formula & space group & case & theory & remark & result & experiment \\
\hline
SrRu$_2$As$_2$ & No. 139 & - & PBEsol & - & average DOS within approximately ±0.2 eV of the Fermi level 0.341 states/eV per atom & - \\
Zr$_2$Ti$_2$NbN$_5$ (010) & No. 71 & 4.4 Å thick film & PBEsol & - & workfunction 2.77 eV & - \\
Mo$_3$Sn (0001) & No. 194 & 7.0 Å thick film & PBE & - & workfunction 4.48 eV & - \\
NbMoS$_3$Se & - & freestanding sheet & r2SCAN & doubtful & workfunction 6.13 eV & - \\
wurtzite InP & No. 186 & - & HSEsol & - & calculated width of the largest electronic gap close to E$_F$ 1.411 eV; calculated E$_{gap}$ (HOMO-LUMO) 1.411 eV & InP (P63mc): band gap = 1.42 eV (nanostructure, 300 K, photoluminescence) \\
beta-PtI$_2$ (001) & - & 13.4 Å thick film & PBEsol & - & surface energy per unit area 0.46 J/m2 & - \\
In$_3$Ga$_3$AsSb$_5$ & No. 8 & - & PBEsol & doubtful: it includes the strain energy of another functional's geometry & enthalpy of formation -0.11 eV atom⁻¹ & - \\
Sn (111) & No. 225 & 13.7 Å thick film & PBEsol & - & surface energy per unit area 0.38 J/m2 & Sn (phase not stated): mean surface energy = 0.685 J/m² (at high temperature, zero creep) \\
CdMg4O5 & Cm & - & PBE & - & average bond length from Mg to its 4 closest atoms 2.001 Å & - \\
ordered PtGe$_{0.5}$Si$_{0.5}$ (100) & No. 31 & 3.7 Å thick film & PBEsol & doubtful & workfunction 4.86 eV & - \\
BP & No. 194 & - & LDA & - & enthalpy of formation 0.02 eV atom⁻¹ & BP (phase not stated): formation enthalpy = -27.6 kcal/mol, or -0.598 eV/atom (298 K, crystalline, fluorine bomb calorimetry) \\
CoAl$_4$ (10$\bar{1}$1) & No. 166 & 7.3 Å thick film & PW91 & doubtful: it includes the strain energy of another functional's geometry & surface energy per unit area 1.12 J/m2 & - \\
Li$_4$Mg$_2$PbSn & No. 166 & neutral Li antisite on the Sn site, 32-site supercell & PBEsol & - & average DOS within approximately ±0.4 eV of the Fermi level 0.269 states/eV per atom & - \\
ThCo$_2$Si$_2$ (100) & No. 139 & 4.0 Å thick film & PBEsol & - & workfunction 4.19 eV & - \\
In$_2$CS (11$\bar{2}$0) & No. 160 & 5.8 Å thick film & PBE & - & VBM depth below vacuum 4.75 eV & - \\
ZrTiN2 & C2/m & (010) surface, 4.7 Å film & PBEsol & - & average nearest-neighbor distance 2.101 Å; geometric slab thickness excluding atomic radii 3.019 Å; minimum nearest-neighbour distance 2.022 Å & - \\
4H-SnS$_2$ & No. 186 & freestanding sheet, 1 ML & PBE+D3 & - & electron affinity 5.14 eV & SnS2 (P-3m1): electron affinity = 4.16 eV (single crystal, 300 K, slight surface contamination, possible band bending, XPS and IPES) \\
Ge₃SSeTe & Cm & (010) surface plane, film 6.0 angstroms in thickness & PBE & - & surface energy per unit area 0.27 J/m2 & - \\
Si4GeSn3 & Cm & - & r2SCAN & - & average DOS within approximately ±0.4 eV of the Fermi level 0.043 states/eV per atom & - \\
Ga$_5$AlP$_3$N$_3$ & No. 8 & - & PBEsol & doubtful: the gap is so narrow that the bands may be crossed or inverted & calculated electronic band gap 0.12 eV & - \\
C11b WSi$_2$ (001) & - & 15.7 Å thick film & LDA & - & average DOS within approximately ±0.2 eV of the Fermi level 0.402 states/eV per atom & - \\
TiMoGe$_2$Si$_2$ (110) & No. 22 & 4.2 Å thick film & PBE & - & average nearest-neighbor distance 2.580 Å; geometric slab thickness excluding atomic radii 3.205 Å; minimum nearest-neighbour distance 2.534 Å & - \\
ZnTiAs$_2$S$_8$ & No. 5 & freestanding sheet, 1 ML & LDA & doubtful: it includes the strain energy of another functional's geometry & enthalpy of formation -0.40 eV atom⁻¹ & - \\
Hf$_2$ZrSe$_6$ & No. 12 & - & PBE+D3(BJ) & - & volume per atom 24.3 Å³ per atom & - \\
post-perovskite CaIrO$_3$ & - & N substituting for O (5-fold site), site fraction 1/18 & r2SCAN & - & average DOS within approximately ±0.4 eV of the Fermi level 0.299 states/eV per atom; spin polarization around the Fermi energy -43.70 %; total spin magnetic moment of the cell 4.998 μB; highest spin magnetic moment among all atomic sites 0.482 μB & - \\
rock-salt TaC (110) & - & 14.1 Å thick film & PET-OMAD-S (machine-learned potential) & - & surface energy per unit area 3.46 J/m2 & TaC (phase not stated): mean surface energy = 1.29 J/m² (1373 K) \\
HfSn$_2$Te$_3$S$_2$Se & - & freestanding sheet & PBE & - & average DOS within approximately ±0.4 eV of the Fermi level 0.244 states/eV per atom; mixing energy relative to isostructural HfSn$_2$S$_5$Se and HfSn$_2$Te$_5$Se sheets 14.92 meV per atom & - \\
AgHF$_2$ & No. 166 & - & PBEsol & - & a 3.711 Å; cell length c 14.01 Å; calculated density 4.379 g cm⁻³; average nearest-neighbor distance 1.471 Å; minimum nearest-neighbour distance 1.145 Å & - \\
InGa$_3$C$_3$ (11$\bar{2}$0) & No. 187 & 3.4 Å thick film & PBEsol & - & VBM depth below vacuum 4.68 eV & - \\
trigonal Se & No. 152 & substitutional As, site fraction 1/27 & vdW-DF-C09 & - & calculated width of the largest electronic gap close to E$_F$ 0.322 eV; calculated E$_{gap}$ (HOMO-LUMO) 0.000 eV & undoped Se (gray, helical chains, P3121): band gap = 1.84 eV \\
chalcopyrite CdSiAs$_2$ & No. 122 & - & r2SCAN & - & a 5.924 Å; cell length c 10.93 Å & a = 5.885, c = 10.881 Å (experimental value quoted from earlier work) \\
TiMoN (100) & No. 74 & 6.2 Å thick film & r2SCAN & - & workfunction 3.63 eV & - \\